Simulation summary

- LaLiGa in No. 194: r2SCAN ΔHf -0.39 eV/atom
- Au5Ag4Bi in No. 156, lattice fixed to that of Au5In4Bi: LDA+SOC near-Fermi-level density of states (DOS, window half-width ≈ 0.2 eV) 0.363 states/eV per atom
- Ga4AlAsSb4 in No. 44: PET-OMat-S (machine-learned potential) Voigt–Reuss–Hill shear modulus 29.89 GPa, Young's modulus E in the Hill approximation 74.03 GPa, Poisson's ratio (Hill) 0.238, HV (empirical estimate) 4.514 GPa, polycrystalline longitudinal elastic wave velocity vl 4.169 km/s, polycrystalline transverse sound velocity 2.444 km/s
- Bi3SbS2Te4 in No. 160, -1.2% (0001) biaxial strain: rev-vdW-DF2 theoretical band gap Eg 0.53 eV
- Cr2MoAu12 in No. 87: PBEsol lattice parameter along the a axis 6.413 Å, unit-cell edge length c 12.01 Å, ρ_calc 17.24 g/cm^3, average nearest-neighbor distance 2.808 Å
- Cd7Cu in No. 65: HSE06 average volume per atom 21.2 Å³ per atom
- RbBr3 in No. 166: MACE-MPA-0 (machine-learned potential) c11 9.28 GPa, c12 7.43 GPa, c13 7.89 GPa, c33 14.68 GPa, c44 -0.77 GPa
- Ba2SrCdTe4 in No. 10: PBEsol polycrystalline transverse sound velocity 1.660 km/s, θD^el 166.5 K
- Ca2Cu2BiSb in No. 115: r2SCAN average volume per atom 23.6 Å³ per atom
- BaCaMg4Bi4 in Cmme: HSE06 theoretical band gap Eg 0.45 eV
- C5H14ClN3 in P21/c, at 8 GPa: vdW-DF3-opt2 (remark: doubtful: the cell isn't fully relaxed) average volume per atom 6.5 Å³ per atom; vs experimental value: C5H14ClN3 (P21/c) at ambient pressure: volume 8.96 Å³/atom (143 K, diffraction)
- Al2STe2 in No. 44: r2SCAN ρ_calc 3.827 g/cm^3, average nearest-neighbor distance 2.378 Å, lattice parameter along the a axis 4.144 Å, lattice constant b 12.06 Å, unit-cell edge length c 5.924 Å, mean radius of the first coordination shell around the aluminum site 2.197 Å
- C40 TaSi2, -1% [11-20] uniaxial strain: MACE-MPA-0 (machine-learned potential) average volume per atom 14.4 Å³ per atom; vs experimental value: unstrained TaSi2 (P6422): volume 14.47 Å³/atom (diffraction)
- MnCu2 in No. 62, lattice fixed to that of MnPt2: BEEF-vdW near-Fermi-level density of states (DOS, window half-width ≈ 0.4 eV) 0.640 states/eV per atom, maximum atom-resolved spin moment 3.790 μ_B
- HfTiO4 in No. 113, -0.8% (001) biaxial strain: PBEsol average volume per atom 11.2 Å³ per atom
- Zn3Ge in No. 71: PBEsol ΔHf 0.13 eV/atom
- MnFe5Tl4 in No. 123: PBEsol near-Fermi-level density of states (DOS, window half-width ≈ 0.2 eV) 1.014 states/eV per atom, spin polarization around the Fermi energy -41.22 %, maximum atom-resolved spin moment 2.502 μ_B
- BaCaTi2O6 in No. 25, (100) biaxial strain, ε∥ = +2.4%, ε⊥ = 0: HSE06 theoretical smallest valence-to-conduction band gap at the same k-point 4.344 eV
- NaYbO2 in R-3m: HSE06 average volume per atom 13.1 Å³ per atom
- LaSeI in No. 62: r2SCAN (remark: doubtful: the result may have an error that comes from the set-up or the analysis) average volume per atom 42.4 Å³ per atom
- InAlS2Se in Cmc21, +3% biaxial strain in the (010) plane: HSE06+D3 average volume per atom 24.4 Å³ per atom
- 3R-MoSe2, +1% [0001] uniaxial strain: GFN1-xTB (tight binding) (remark: doubtful: it relaxed to a cell whose proportions differ from the given one's by over 8%) effective mass of electrons 0.94 m_e; vs experimental value: MoSe2 (1H monolayer, P63/mmc): electron mass 0.8 m_e (monolayer, temperature dependence of Shubnikov-de Haas oscillation amplitude)
- Sr3Cr2O8 in No. 166, +0.75% [0001] uniaxial strain: MACE-MPA-0 (machine-learned potential) energy difference ΔE with respect to the unstrained lattice 0.304 meV atom⁻¹, uniaxial stress (+ tensile, − compressive) 0.885 GPa
- CrFe2Ni5 in I4/mmm: SevenNet-0 (machine-learned potential) ΔHf -0.03 eV/atom
- SmFeSn in No. 129: PBEsol+U net spin moment 2.82 μ_B/atom
- LaYAl2 in P4/mmm: PBEsol near-Fermi-level density of states (DOS, window half-width ≈ 0.2 eV) 0.415 states/eV per atom, mean Fermi velocity ⟨vF⟩ 4.550 10⁵ m/s
- Mg2Ti3GaO8 in No. 166, lattice fixed to that of Mg2Al3GaO8: PBEsol theoretical band gap Eg 0.00 eV
- Sr3Bi2Se6 in No. 166, +1.2% [1-100] uniaxial strain: r2SCAN+D3(BJ) average volume per atom 29.9 Å³ per atom
- TeSe in No. 194: r2SCAN-L near-Fermi-level density of states (DOS, window half-width ≈ 0.2 eV) 0.616 states/eV per atom, mean Fermi velocity ⟨vF⟩ 6.204 10⁵ m/s, total energy with respect to the P1 structure 272.7 meV atom⁻¹
- Mn5Au7 in No. 12: MACE-MPA-0 (machine-learned potential) average volume per atom 16.9 Å³ per atom
- NaAuO2 in No. 63: PBEsol (remark: doubtful) ΔHf -0.70 eV/atom
- CsOsF6 in No. 166, -0.5% [1-100] uniaxial strain: SevenNet-l3i5 (machine-learned potential) average volume per atom 19.1 Å³ per atom